Task: estimate the DFT-PBEsol result for monoclinic Ag2Al2STeSe2 (space group C2) (biaxial ε_∥ = +0.5%, (001) plane) (remark: doubtful).
Answer: static dielectric constant ε_0 9.9

Q: What does DFT-PBEsol give for BaTiP2O8 (space group P-3m1)?
A: The static dielectric constant ε_0 is 17.5.

Q: What does DFT (r2SCAN) give for AcGaF6 (space group R-3m) (at 8 GPa)?
A: The static dielectric constant ε_0 is 9.6.

Task: estimate the DFT (r2SCAN) result for rhombohedral RbBrCl2 (space group R-3m).
Answer: static dielectric constant ε_0 8.7

Task: estimate the DFT (r2SCAN) result for Cu2ZnCl4 (space group I-42m).
Answer: static dielectric constant ε_0 5.9

Task: estimate the DFT (r2SCAN) result for rhombohedral Ga2Al3P5 (space group R3m) (under 2 GPa).
Answer: static dielectric constant ε_0 10.1

Task: estimate the DFT (r2SCAN) result for rhombohedral InGa4P5 (space group R3m).
Answer: static dielectric constant ε_0 11.8

Q: What does DFT (r2SCAN) give for monoclinic Cs3KRb2Au3I3 (space group Cm)?
A: The static dielectric constant ε_0 is 5.5.

Task: estimate the DFT-PBEsol result for InScN2 (space group I-42d).
Answer: static dielectric constant ε_0 12.3

Q: What does DFT (r2SCAN) give for rhombohedral AuSiAs (space group R3m) (uniaxial strain ∥ [11-20]: -3%)?
A: The static dielectric constant ε_0 is 12.2.

Q: What does DFT-PBEsol give for RbN3 (space group P4/mmm)?
A: The static dielectric constant ε_0 is 6.3.

Task: estimate the DFT (r2SCAN) result for orthorhombic TlNbO4 (space group Pnc2).
Answer: static dielectric constant ε_0 27.3

Q: What does r2SCAN+D3(BJ) give for pyrite-type GeN2 (space group Pa-3)?
A: The static dielectric constant ε_0 is 14.4.

Task: estimate the DFT-PBEsol result for tetragonal KN3 (space group P4/mmm).
Answer: static dielectric constant ε_0 6.5
In the lab, KN3 (I4/mcm) shows a static permittivity of 6.9.

Q: What does DFT (r2SCAN) give for C (space group Fd-3m) (+1.5% biaxial strain in the (110) plane)?
A: The static dielectric constant ε_0 is 5.8.
In experiments on unstrained C (diamond, Fd-3m), the static permittivity is 5.58 (300 K, 0 to 3 kHz).

Task: estimate the DFT-PBEsol result for tetragonal YNbO4 (space group I4_1/a) (biaxial ε_∥ = +1.6%, (001) plane).
Answer: static dielectric constant ε_0 20.4

Task: estimate the DFT-PBEsol result for In3GaAl2P6 (space group P-4m2).
Answer: static dielectric constant ε_0 12.5

Task: estimate the DFT-PBEsol result for rhombohedral Ag2TlBiCl6 (space group R3) (biaxial ε_∥ = +1%, (0001) plane).
Answer: static dielectric constant ε_0 14.2

Q: What does DFT-PBEsol give for tetragonal BeMgCd2Te4 (space group P-42m)?
A: The static dielectric constant ε_0 is 10.2.

Q: What does DFT (r2SCAN) give for tetragonal MgNaAgSnS4 (space group I-4) (uniaxial strain ∥ [001]: +1.6%)?
A: The static dielectric constant ε_0 is 7.2.

Task: estimate the DFT-PBEsol result for BaTiN2 (space group I-42d) (at 20 GPa).
Answer: static dielectric constant ε_0 17.5

Q: What does DFT (r2SCAN) give for rhombohedral Li7TaO6 (space group R3)?
A: The static dielectric constant ε_0 is 12.3.

Q: What does DFT (r2SCAN) give for monoclinic Ca4ClF7 (space group Pm)?
A: The static dielectric constant ε_0 is 8.0.

Q: What does DFT-PBEsol give for rhombohedral NaGaO2 (space group R-3m)?
A: The static dielectric constant ε_0 is 10.9.

Task: estimate the DFT-PBEsol result for monoclinic BaSiP2O8 (space group C2/m) (uniaxially strained by -3% along [010], zero transverse strain).
Answer: static dielectric constant ε_0 8.0

Q: What does r2SCAN+D3(BJ)-ATM give for stannite Ag2ZnSiS4?
A: The static dielectric constant ε_0 is 8.5.

Task: estimate the DFT (r2SCAN) result for monoclinic GeO2 (space group C2/c).
Answer: static dielectric constant ε_0 7.3
Measurements on GeO2 (P42/mnm) find a static permittivity of 14.5 (single crystal, in the basal plane, infrared reflectance).

Task: estimate the DFT-PBEsol result for TiO2(B) (space group C2/m) (+1% uniaxial strain along [010], other dimensions held).
Answer: static dielectric constant ε_0 34.8
Experiment gives unstrained TiO2 (tetragonal) a static permittivity of 100 (at 1 MHz).

Task: estimate the r2SCAN+D4 result for tetragonal CsRbInGaO4 (space group I-4).
Answer: static dielectric constant ε_0 10.9

Q: What does DFT-PBEsol give for monoclinic Ag2Al2SO3 (space group Pc) (remark: doubtful)?
A: The static dielectric constant ε_0 is 11.5.

Task: estimate the DFT (r2SCAN) result for tetragonal Cs4TlCl5 (space group I4) (uniaxially strained by +2.4% along [100], zero transverse strain).
Answer: static dielectric constant ε_0 9.8

Task: estimate the DFT (r2SCAN) result for Lu2GaAl2N5 (space group I-4m2).
Answer: static dielectric constant ε_0 10.2